Q: What does r²SCAN, of the electrons alone, at long wavelengths give for Tl2Pb5F12 in I4/mmm?
A: The linear birefringence is 0.040 and the refr. index is 1.861.

Q: What does DFT-r2SCAN give for tetragonal AgO?
A: The volumetric mass density is 7.65 g/cc, the energy relative to the most stable decomposition products is -33 meV per atom and the atomization energy per atom is 3.01 eV/atom.
Experimentally, AgO (P21/c) has a density of 7.44 g/cm³ (298 K).

Q: What does r²SCAN+rVV10 give for LaAuSb2 in P4/nmm?
A: The volume is 26 A^3/atom.
As measured, LaAuSb2 (P4/nmm) has a volume of 25.66 Å³/atom (diffraction).

Task: estimate the r²SCAN+rVV10, an upper bound result for NbOI3 in C2.
Answer: E_nonpolar − E_polar 3.3 meV per atom and polarization switching barrier 3.3 meV per atom

Q: What does DFT-HSE06 give for ZrICl4 in C2/c?
A: The calculated band gap is 0.2 eV.

Q: What does r²SCAN, at 300 K with vibrations give for Pa2Re3Al9 in Cmcm?
A: The mean atomic volume at T = 300 K (r²SCAN, lattice vibrations included) is 17.15 A^3/atom.

Q: What does r²SCAN+rVV10 give for KYI3 in P6_3/m?
A: The lowest plasma energy ħω_p over all polarisations is 0.46 eV and the flat-surface solar absorptance is 79 %.

Task: estimate the DFT-r2SCAN result for HgAs2O6 in P-31m.
Answer: ion-clamped dielectric constant (r²SCAN) 4.35